Simulation summary

DFT-PBEsol gives a (11$\bar{2}$0) slab of trigonal SiC$_{2}$ (P$\bar{3}$m1, #164) (d$_{slab}$ = 8.7 Å) a work function of 4.9 eV.

rev-vdW-DF2 gives rhombohedral GeC (R$\bar{3}$m, #166) a calculated band gap of 0.5 eV.

DFT-r2SCAN gives the (10-10) surface of CoCuSn2 (P-3m1) (13.8 Å film) a work function of 4.4 eV.

DFT-PBEsol gives a (11-20) film of LuB2 (about 10 Å thick) a work function of 3.5 eV.

PBE+D3(BJ) gives a free-standing 2D crystal of alpha-As$_{2}$Te$_{3}$ (1L) a calculated smallest direct gap of 0.877 eV. As measured, bulk As2Te3 (alpha, monoclinic, C2/m) has a band gap of 0.46 eV.

DFT-PBEsol gives PdSn (Pnma) a volume of 19 Å³ per atom. When it is measured, the volume is 18.74 Å³/atom (diffraction).

DFT-PBE predicts that monoclinic Mg$_{3}$ZnCd$_{2}$S$_{3}$Se$_{3}$ (Cm, #8) has an electron effective mass of 0.17 electron masses.

DFT-PBE gives LaPtIn (P-62m) a volume of 24 Å³ per atom.

r2SCAN+SOC predicts that Zn on the Li site (ZnLi) in hexagonal lithium gold phosphide Li$_{2}$AuP (P6$_{3}$/mmc, #194) (1-in-16 replacement) has a density of states within about 0.4 eV of the Fermi level of 0.123 states/eV per atom.

DFT-PBE predicts that a neutral Re monovacancy (VRe) (site 1 of 3) in hexagonal rhenium boride Re$_{7}$B$_{3}$ (P6$_{3}$mc, #186) (supercell size: 40 atoms, chemical potential limit: Re-rich) has a formation energy of 1.5 eV.

PBE+D3 predicts that a (11$\bar{2}$0) slab of rhombohedral ordered Mg$_{0.5}$Zn$_{0.5}$O (R3m, #160) (d$_{slab}$ = 9.8 Å) (remark: doubtful: it includes the strain energy of another functional's geometry) has a surface energy of 1.4 J/m².

DFT-PBEsol predicts that Cd on the Sb site (CdSb) in trigonal hafnium nickel antimonide Hf$_{6}$NiSb$_{2}$ (P31m, #157) (1-in-6 replacement) has a density of states within about 0.4 eV of the Fermi level of 0.745 states/eV per atom.